Simulation summary

When LiN3 (C2/m) is measured, the bulk modulus is 19.1 GPa (equation of state). According to rev-vdW-DF2, monoclinic lithium azide (LiN3) (No. 12) has a bulk modulus B0 of 38 GPa.

In experiments on CdCsSe3Y (Cmcm), the volume is 30.91 Å³/atom (153 K, diffraction). At the r²SCAN level, orthorhombic CdCsSe3Y (No. 63) shows a V/N of 32.2 Å³ per atom.

In the lab, Mn2B (I4/mcm) shows a = 5.15, c = 4.21 Å (CuAl2 type (C16)). According to PBE0, tetragonal dimanganese boride has an a of 5.393 Å and a lattice constant c of 4.682 Å.

In the lab, BaGe2 (I41/amd) shows a = 4.755, c = 14.731 Å (diffraction). According to r²SCAN, ThSi2-type barium digermanide (No. 141) has an a of 4.793 Å and a lattice constant c of 14.722 Å.